We ran DFT (PBE) on ordered In<sub>0.5</sub>Ga<sub>0.5</sub>P<sub>0.5</sub>As<sub>0.5</sub> (P3m1) (remark: doubtful: the gap is so narrow that the bands may be crossed or inverted) and found that its calculated direct band gap is 0.111 eV.

When Y<sub>2</sub>AlN<sub>3</sub> (R3) is calculated with HSE06@PBE, the calculated direct band gap is 3.647 eV.

We ran HSE06@PBE on ordered W<sub>0.75</sub>Mo<sub>0.25</sub>SeTe (Cm) ((100) biaxial strain, ε = -0.8%) and found that its calculated direct band gap is 1.319 eV.

When zinc-blende germanium carbide is calculated with DFT (LDA) (remark: doubtful: the pseudopotential, basis or grid may have caused an error), the calculated direct band gap is 4.735 eV.

We ran PBE+SOC on TiPtSi (F-43m) and found that its calculated direct band gap is 1.596 eV.

When GeSiO4 (Cmmm) (+1% biaxial strain in the (100) plane) is calculated with GW (G0W0@PBEsol), the calculated direct band gap is 4.740 eV.

When AgLiTaNbO<sub>6</sub> (R3) (same cell size and shape as NaLiTaNbO<sub>6</sub>) is calculated with DFT (PBEsol), the calculated direct band gap is 2.523 eV.

We ran mBJ on Y<sub>2</sub>HfGeO<sub>7</sub> (Cm) (+1.6% [010] uniaxial strain, lateral dimensions fixed) and found that its calculated direct band gap is 6.641 eV.

When AgBaF<sub>3</sub> (Pm-3m) is calculated with HSE06@PBE, the calculated direct band gap is 3.891 eV.

We ran DFT (PBE) on BaHg<sub>2</sub>Si<sub>2</sub>Se<sub>7</sub> (Pc) (+3% equibiaxial strain in (001), other strain components zero) and found that its calculated direct band gap is 1.074 eV.

We ran DFT (LDA) on ordered AgZn<sub>0.5</sub>Hg<sub>0.5</sub>AsS<sub>3</sub> (P1) and found that its calculated direct band gap is 1.395 eV.

When ordered In<sub>0.5</sub>Ga<sub>0.5</sub>N (R3m) is calculated with GLLB-SC, the calculated direct band gap is 0.883 eV. When In0.5Ga0.5N (alloy, wurtzite, P63mc) is measured, the band gap is 1.75 eV (film, 295 K, optical absorption).

When ordered WS<sub>0.25</sub>Se<sub>1.75</sub> (Pm) is calculated with GFN1-xTB (tight binding), the calculated direct band gap is 1.519 eV.

When ordered Sn<sub>0.75</sub>Si<sub>0.25</sub>O<sub>2</sub> (R-3) ((0001) biaxial strain, ε = +2.4%) is calculated with revPBE, the calculated direct band gap is 1.143 eV.

We ran hybrid DFT (HSE06) on carbon (C) (Fd-3m) and found that its calculated direct band gap is 7.002 eV. As measured, it has a smallest direct gap of 7.3 eV (diamond).

We ran HSE03 on AuCuBr2 (P-4m2) (on the lattice of AgCuBr2) and found that its calculated direct band gap is 1.100 eV.

When ordered Mo<sub>0.5</sub>W<sub>0.5</sub>O<sub>3</sub> (P4mm) ([110] axis strained uniaxially by -3.6%) is calculated with GLLB-SC (remark: doubtful: the cells may differ in a second way, such as a distortion that only some of them made, so their differences needn't come from the stated change), the calculated direct band gap is 1.567 eV.

When Sr2AlBiO6 (Fm-3m) is calculated with DFT (LDA) (remark: doubtful: the gap is so narrow that the bands may be crossed or inverted), the calculated direct band gap is 0.037 eV.

We ran HSE06@PBE on ordered CdSe<sub>0.25</sub>Te<sub>0.75</sub> (P3m1) (+2% equibiaxial strain in (0001), other strain components zero) and found that its calculated direct band gap is 0.978 eV.

When Rb2ScAgCl6 (P4/mmm) (+3% uniaxial strain along [110], other dimensions held) is calculated with DFT (PBEsol), the calculated direct band gap is 2.261 eV.

When MnSiN2 (Pna21) (+1% biaxial strain in the (010) plane) is calculated with PBE0, the calculated direct band gap is 5.091 eV and the maximum local spin moment is 4.401 μ_B.

When HgZn3S4 (P3m1) (+1.5% biaxial strain in the (0001) plane, other dimensions held) is calculated with HSE06@PBE, the calculated direct band gap is 1.716 eV.

We ran PBE+D3(BJ) on Na2H3CO4F (P21/m) (+2% biaxial strain in the (010) plane) and found that its calculated direct band gap is 5.211 eV.

When Hf3Zr2Se10 (P-3m1) (+0.5% biaxial strain in the (0001) plane) is calculated with HSE06@PBE, the calculated direct band gap is 1.985 eV.